DFT results

1. ordered Ge0.5Si0.5O2 (space group F-43m): LDA+U calculated smallest direct gap 3.859 eV
2. As2BIn2Sb (space group Imm2), -2.25% biaxial strain in the (001) plane: HSE06@PBE calculated smallest direct gap 0.809 eV
3. M'-O4TaY, +3% biaxial strain in the (100) plane: HSE06@PBE calculated smallest direct gap 6.268 eV [lab value: unstrained O4TaY (C2/c): band gap = 5.0 eV (transmittance)]
4. GaO3Sc (space group Cm), -2.4% biaxial strain in the (010) plane: DFT (PBE) calculated smallest direct gap 2.956 eV
5. MgZnO2 (space group P3m1), +2% biaxial strain in the (0001) plane: GW (G0W0@PBE) calculated smallest direct gap 3.511 eV [lab value: MgZnO2 (alloy, P63mc): band gap = 4.5 eV (film)]
6. F12HfSnTl4 (space group P-3m1): HSEsol calculated smallest direct gap 5.349 eV
7. ordered ZnS0.6Se0.4 (space group R3m): AM05 calculated smallest direct gap 1.439 eV
8. quartz-type GeO2: hybrid DFT (HSE06) calculated smallest direct gap 5.404 eV [lab value: band gap = 6.6 eV (hexagonal, quartz type)]